First-principles data

At the PBEsol level, Al substituting for Si in Ge5Si in P3m1 (1 in 4) (remark: doubtful: it includes the strain energy of another functional's geometry) shows a substitution energy of 0.3 eV.
According to PBEsol, a neutral Se-on-Te antisite (site 3 of 3) in a sheet of BiSb3Se3Te3 (20 atoms per supercell, pure elements as reference) has a defect formation energy of -0.2 eV.
As measured, bulk InN (zincblende, F-43m) has a band gap of 0.61 eV (direct). At the optB88-vdW level, the (110) facet of InN in F-43m (thickness t = 3.5 Å) shows a computed minimum direct band gap of 1.317 eV.
According to PBEsol, the (110) surface of SrCaPCl in P4/mmm (12.1 Å film) has an IP of 3.4 eV.
According to PBE, Sn substituting for B in B2S2Te in I41md (1 in 12) has a substitution energy of 1.3 eV.
At the PBE level, Ti3CN2 in P-3m1 shows a density of states within about 0.2 eV of the Fermi energy of 0.389 states/eV per atom, a shear modulus (VRH average) of 191.1 GPa, an isotropic Young's modulus in the Voigt–Reuss–Hill (VRH) scheme of 462.8 GPa, a second-order elastic constant C11 of 515.8 GPa, a second-order elastic constant C12 of 136.2 GPa and a second-order elastic constant C13 of 148.8 GPa.
At the PBE level, a neutral Zr monovacancy in Zr2CuSb3 in P-4m2 (24 atoms per supercell, pure elements as reference) (remark: doubtful: it includes the strain energy of another functional's geometry) shows a defect formation energy of 2.6 eV.
At the PET-OMat-S (machine-learned potential) level, Si3GeC2 in Cc shows a softest optical mode frequency at q = 0 (negative if unstable) of 143.9 1/cm.
According to LDA, 1T-PtSe2 has a density of states within about 0.2 eV of the Fermi energy of 0.251 states/eV per atom.
At the PBE level, the (010) facet of ordered In0.2Al0.8P0.6As0.4 in Cm (thickness t = 4.0 Å) shows a mean nearest-neighbour (NN) spacing of 2.360 Å, a geometric slab thickness excluding atomic radii of 2.880 Å and a closest atom–atom distance of 2.302 Å.
At the PBE level, the (100) facet of HgSO4 in Pmn21 (thickness t = 6.6 Å) shows an IP of 7.5 eV.
According to optB88-vdW, the (110) facet of AlCoRhTi in P4mm (thickness t = 8.5 Å) (remark: doubtful) has a density of states within about 0.2 eV of the Fermi energy of 0.371 states/eV per atom.
According to PBE, a (111) film of K (about 12 Å thick, with Cs for the outermost K) has an E_vac − EF of 1.8 eV.
According to PBEsol, the (010) facet of SnCa2O4 in Pbam (thickness t = 9.7 Å) has a conduction band minimum below the vacuum level of 2.5 eV.
Measurements on Ge (Fd-3m) find a volume of 22.63 Å³/atom (diffraction). According to r2SCAN, α-Ge has a volume of 23 Å^3/atom.
According to PBE+rVV10L, the (100) facet of Al4CuRu in P4/nmm (thickness t = 10.3 Å) (remark: doubtful: it includes the strain energy of another functional's geometry) has a surface formation energy of 1.5 J/m2.
At the PBE level, ordered Cd0.5Zn0.5MoO4 in P2 (remark: doubtful: it includes the strain energy of another functional's geometry) shows a ΔEf of -1.7 eV atom⁻¹.
At the PBEsol level, Ti4Co4Sb3As in P-43m shows a volume of 16 Å^3/atom.
At the PBE level, a neutral Zr monovacancy in ordered Zr0.5Ti0.5N in P-6m2 (36 atoms per supercell, pure elements as reference) (remark: doubtful: it includes the strain energy of another functional's geometry) shows a defect formation energy of 3.4 eV.
According to LDA, the (110) facet of ordered In0.5Al0.5N in I-42d (thickness t = 8.2 Å) has a mean nearest-neighbour (NN) spacing of 1.900 Å, a geometric slab thickness excluding atomic radii of 6.912 Å and a closest atom–atom distance of 1.786 Å.
According to PBE, the (11-20) facet of ordered Ge0.75Si0.25 in R3m (7.9 Å thick hydrogen-passivated film) has a conduction band minimum below the vacuum level of 3.1 eV.
According to r2SCAN, a neutral Sn-on-S antisite in a sheet of SnHfS2Se2 (supercell of 36 atoms) (remark: doubtful) has an E_vac − EF of 5.4 eV.
According to PBEsol, the (11-20) surface of α-AgGaO2 in R-3m (9.0 Å film) has a conduction band minimum below the vacuum level of 4.6 eV.
According to HSE06@PBE, the (100) surface of Li3Ga2AlO6 in C2/m (12.9 Å film) has a computed energy band gap of 3.9 eV.